Formula; Space group; measured; Theory; Result
Ba2Pd2Cu; Immm, no. 71; -; r2SCAN meta-GGA; "reflectance (450 nm) 43 %; reflectance (550 nm) 40 %; reflectance (633 nm) 46 %; reflectance (650 nm) 48 %"
CaRh6SiP3; P-6m2, no. 187; -; r2SCAN meta-GGA; "colour CIELAB (L*) 76; colour CIELAB (a*) 2; colour CIELAB (b*) -2; colour CIELAB (C*) 3"
TiAgAuZn; F-43m, no. 216; -; r2SCAN meta-GGA; formation energy -0.21 eV per atom
FeIrB; Fdd2, no. 43; -; r2SCAN meta-GGA; magnetic moment 0.97 μB per atom
Tl3BiS3; P21/m, no. 11; -; r2SCAN+rVV10; "hole mass (at 2° from the normal to the ab plane) 0.48 m_e; hole mass (across that direction) 0.28 m_e"
YSc2Pd4Al; R-3m; -; r2SCAN meta-GGA; calculated band gap 0.00 eV
FrHgCmSe3; Cmcm, no. 63; -; r2SCAN+rVV10; "electron density of states mass 0.27 m_e; effective density of conduction states at 300 K 3.5e+18 per cm³; distance to the next conduction band of its spin 0.72 eV; hole mass 0.98 m_e; hole density of states mass 1.4 m_e; effective density of valence states at 300 K 4.3e+19 per cm³"
Sr2GaGeAs; P21/m, no. 11; -; r2SCAN+rVV10; "elastic constant (C11) 59.3 GPa; elastic constant (C12) 19.0 GPa; elastic constant (C13) 25.4 GPa; elastic constant (C22) 100 GPa; elastic constant (C23) 18.9 GPa; elastic constant (C33) 59.7 GPa"
La3Mg2Ag; Cmmm, no. 65; -; r2SCAN meta-GGA; "absorption of a small sphere in water (400 to 700 nm) 23 μm²/μm³; absorption of a small sphere in water (700 to 1350 nm) 5.2 μm²/μm³"
BaSr3Zn; Pm-3m, no. 221; -; r2SCAN meta-GGA; "absorption of a small sphere in water (400 to 700 nm) 56 μm²/μm³; absorption of a small sphere in water (700 to 1350 nm) 9.2 μm²/μm³"
YFeGa5; P4/mmm, no. 123; -; r2SCAN meta-GGA; resistivity times mean free path along worst axis 30.4 ×10⁻¹⁶ Ω m²
Ag2HgSnSeS3; Cm, no. 8; -; r2SCAN+rVV10; "shear modulus 12.3 GPa; Young's modulus 34.2 GPa; Poisson ratio 0.39; density 5.90 g/cm³; hydrostatic bulk modulus 50.1 GPa; universal anisotropy index 1.3"
La3AgGeS7; P63, no. 173; -; r2SCAN meta-GGA; "gap slope with pressure -14.0 meV/GPa; calculated gap slope with log volume 0.91 eV; hydrostatic bulk modulus 64.9 GPa"
C2H4N4O2S2; P21/c; volume 11.74 Å³/atom (293 K, diffraction); r2SCAN+rVV10; volume 11.2 Å³ per atom
MgCoMnF6; P-31c, no. 163; -; HSE06 hybrid DFT; calculated least direct gap 4.95 eV
LaRh2AsP; P4/nmm; -; r2SCAN meta-GGA; mean interband ε2 from 800 to 2500 nm 32
ordered Cs0.5Rb0.5PdO2; Amm2, no. 38; -; r2SCAN meta-GGA; states at the Fermi level 0.15 per eV per atom
Ge7F16; Cc; -; r2SCAN with spin–orbit coupling; r2SCAN gap with the coupling 4.98 eV
MgFeRh2; P4/mmm, no. 123; -; r2SCAN meta-GGA; "plasma frequency 5.02 eV; rms Fermi velocity 6.31 ×10⁵ m/s; resistivity times mean free path 14.3 ×10⁻¹⁶ Ω m²; lowest plasma frequency 4.69 eV; highest plasma frequency 5.62 eV; resistivity times mean free path along best axis 11.3 ×10⁻¹⁶ Ω m²"
CaAu2Ga5; Immm, no. 71; -; r2SCAN meta-GGA; "interband ε2 (0.5 eV) 78; interband ε2 (0.75 eV) 46; interband ε2 (1 eV) 46; interband ε2 (1.25 eV) 38; interband ε2 (1.5 eV) 46; interband ε2 (2 eV) 30"
TaOBr2; C2/m; -; r2SCAN+rVV10; "nearest neighbours (Ta–O) 1.92 Å; nearest neighbours (Ta–Br) 2.57 Å"
LaPS; Pnma, no. 62; -; r2SCAN meta-GGA; states at the Fermi level 0.005 per eV per atom
V2MoRu3; P4/mmm, no. 123; -; r2SCAN meta-GGA; "resistivity times mean free path along worst axis 27.5 ×10⁻¹⁶ Ω m²; spin polarisation of current 12 %"
Sc6MgIn; P4/mmm, no. 123; -; r2SCAN meta-GGA; calculated band gap 0.00 eV